Simulation summary

| Crystal | Space group | Case | observed | Method | Remark | Result |
|---|---|---|---|---|---|---|
| K2ScInO4 | P-6m2 | +1% biaxial strain in the (0001) plane | - | DFT-r2SCAN | - | electron effective mass 0.50 m_e |
| orthorhombic CoIr<sub>2</sub>Mo | Amm2, no. 38 | - | - | MACE-MPA-0 (machine-learned potential) | - | bulk modulus B 321 GPa |
| orthorhombic Fe<sub>2</sub>Te<sub>3</sub>Tl | Cmcm, no. 63 | parallel spins | - | DFT-PBEsol | - | density of states within about 0.4 eV of the Fermi energy 0.774 states/eV per atom; spin polarization P close to the Fermi level -7.84 %; maximum atom-resolved spin moment 1.728 Bohr magnetons |
| cubic Cs<sub>2</sub>F<sub>6</sub>InNa | Fm-3m, no. 225 | - | - | DFT-HSE06 | - | theoretical minimum direct energy gap 7.784 eV; shear modulus (VRH average) 18.26 GPa; VRH Young's modulus 46.63 GPa; C11 53.37 GPa; C12 25.58 GPa; C44 21.92 GPa |
| orthorhombic Te<sub>5</sub>V | Cmcm, no. 63 | - | - | rVV10 | - | formation energy -0.1 eV/atom |
| monoclinic AgBiCa<sub>2</sub>Se<sub>4</sub> | P2/m, no. 10 | - | - | DFT-PBEsol | - | theoretical minimum direct energy gap 0.642 eV |
| tetragonal Ga<sub>5</sub>Mn<sub>2</sub> | P4/mbm, no. 127 | -4.5% equibiaxial strain in (001) | - | DFT-HSE06 | - | theoretical bandgap 0.0 eV |
| orthorhombic CH<sub>4</sub>N<sub>2</sub>O | P2<sub>1</sub>2<sub>1</sub>2, no. 18 | under an applied pressure of 2 GPa | - | HSE06+D3(BJ) | - | theoretical minimum direct energy gap 7.312 eV; reciprocal of the direction-averaged inverse hole effective mass 3.299 m_e |
| orthorhombic molybdic oxide (MoO<sub>3</sub>) | Cmcm, no. 63 | uniaxial strain ∥ [100]: +1% | - | r²SCAN+rVV10 | - | E<sub>strain</sub> 1.728 meV/atom; σ (uniaxial, tension positive) 4.900 GPa |
| Fe2Pd7 | P-62m | - | - | optPBE-vdW | doubtful: it includes the strain energy of another functional's geometry | formation energy -0.1 eV/atom |
| ThSi2-type YSi2 | I41/amd | -0.5% biaxial strain in the (110) plane | unstrained YSi2 (P6/mmm): volume = 17.71 Å³/atom (diffraction) | vdW-DF3-opt2 | - | volume 19 Å^3/atom |
| cubic F<sub>6</sub>RbRhSr | F-43m, no. 216 | - | - | MN15-L | - | electron effective mass 1.34 m_e |